According to DFT-HSE06, HgZn$_{2}$Te$_{3}$ in P3m1 has a lowest optical phonon at the zone centre (negative if imaginary) of 27.07 cm⁻¹. At the WC level, K$_{2}$MgZrS$_{4}$ in P2/m shows a volume of 22.5 Å³/atom. According to DFT-r2SCAN, double perovskite Ca$_{3}$WO$_{6}$ (+1.5% shear strain between [100] and [010]) has a static permittivity of 24.2. Experimentally, unstrained Ca3WO6 (P21/c) has a static permittivity of 15.3 (polycrystal, microwave dielectric measurement). At the DFT-PBEsol level, cubic SrCl$_{2}$ (-1.2% biaxial strain in the (111) plane) (remark: without LO-TO splitting) shows a top optical phonon of 184 cm-1. According to DFT-HSE06, KTlAg$_{4}$Nb$_{2}$S$_{8}$ in Pm has a volume of 29.6 Å³/atom. At the DFT-HSE06 level, Sc2PtAg in P4/mmm (remark: doubtful) shows a density of states within about 0.2 eV of the Fermi level of 0.487 states/eV per atom. At the r²SCAN+rVV10 level, SrZnO$_{2}$ in Cmcm shows a volume of 13.6 Å³/atom. In experiments on SrZnO2 (Pnma), the volume is 13.90 Å³/atom (diffraction). At the HISS level, In$_{4}$Sb$_{3}$N in P-43m shows a density of states within about 0.4 eV of the Fermi level of 0.270 states/eV per atom. At the DFT-PBEsol level, PdNiIn$_{3}$ in P3m1 shows a resistivity times mean free path, ρλ (in the basal plane) of 13.00 10⁻¹⁶ Ω m², a resistivity times mean free path, ρλ (along c) of 19.56 10⁻¹⁶ Ω m², a Poisson's ratio (Hill average) of 0.303, a longitudinal speed of sound in a polycrystal of 4.395 km/s, a transverse speed of sound in a polycrystal of 2.337 km/s and an elastic Debye temperature of 294.1 K. At the DFT-r2SCAN level, high-pressure clinoenstatite (MgSiO$_{3}$) in C2/c (-2.25% biaxial strain in the (001) plane) shows a computed band gap of 5.63 eV. As measured, unstrained MgSiO3 (enstatite, Pbca) has a band gap of 8.8 eV (300 K, normal-incidence specular reflectance). According to DFT-r2SCAN, TiSi$_{2}$C$_{3}$ in P3m1 has a volume of 11.2 Å³/atom. According to HSE06+D3(BJ), ThSe$_{2}$Cl$_{2}$ in C2/m (+1.5% biaxial strain in the (001) plane) (remark: without LO-TO splitting) has a top optical phonon of 302 cm-1.